Simulation summary

1. ordered Hf0.25Zr0.75O2 (Pmmm), with the lattice vectors of HfTi3O8: r²SCAN (remark: doubtful) mean electron mass 0.72 m_e
2. ilmenite NaBiO3: GGA-PBE (remark: doubtful) hole mass (harmonic mean over directions) 6.012 m_e
3. Al1 Lu2 O6 Sc1 (R3): SevenNet-l3i5 (machine-learned potential) (remark: without LO-TO splitting) top optical phonon 627 cm-1
4. zinc-blende GeC (F-43m): WC energy of formation 0.37 eV/atom
5. Ga3AlP4 (R3m): r²SCAN computed band gap 1.86 eV
6. tetragonal CsAuI3, under biaxial strain of -1.2% in the (100) plane: DFT-LDA computed band gap 0.61 eV; vs lab value: unstrained CsAuI3 (I4/mmm): band gap = 1.31 eV
7. Bi2 Pd3 Sn2 (Cm), external pressure of 9 GPa: DFT-LDA computed band gap 0.00 eV
8. ordered ZrS1.5Se0.5 (P3m1): SevenNet-l3i5+D3(BJ) (machine-learned potential) (remark: without LO-TO splitting) top optical phonon 363 cm-1
9. ordered Hf0.2Zr0.8O2 (R-3m): MACE-MPA-0 (machine-learned potential) bulk modulus 234 GPa
10. Ge1 Hf2 O8 Si1 (I-4m2): PBE0@PBE computed smallest direct gap 7.624 eV
11. HgMgSnSe2S2 (C2): GGA-PBE mean electron mass 0.19 m_e
12. H4 Mg2 Ni1 (Cmmm): GGA-PBEsol volume 9.0 Å³/atom; vs lab value: H4 Mg2 Ni1 (C2/m): volume = 9.81 Å³/atom (diffraction)